First-principles data

RbVPS5 (C2/m) was studied in r2SCAN+rVV10, where its average volume per atom equals 24.6 Å³/atom. Within DFT (r2SCAN), Mg8IrBi2 (C2/m) is found to have an average volume per atom of 22.8 Å³/atom. monoclinic V₂RhIrGe₂ (Pm) was studied in DFT (r2SCAN), where its average volume per atom equals 16.1 Å³/atom. Within DFT (r2SCAN), monoclinic Ca₃Ce₂ThN₆ (C2/m) is found to have an average volume per atom of 16.1 Å³/atom. cubic CaMnF₆ (Fm3̄m) was studied in r2SCAN+U, where its average volume per atom equals 16.6 Å³/atom. hexagonal CaP (P6̄2m) was studied in DFT (r2SCAN), where its average volume per atom equals 24.1 Å³/atom. Experimentally, Na2Ba6Ru2V2O17 (P63/mmc) has a volume of 15.14 Å³/atom (diffraction). 12H-Na₂Ba₆Ru₂V₂O₁₇ was studied in DFT (r2SCAN), where its average volume per atom equals 15.2 Å³/atom. VMnRu4Si2 (R-3m) was studied in DFT (r2SCAN), where its average volume per atom equals 12.8 Å³/atom.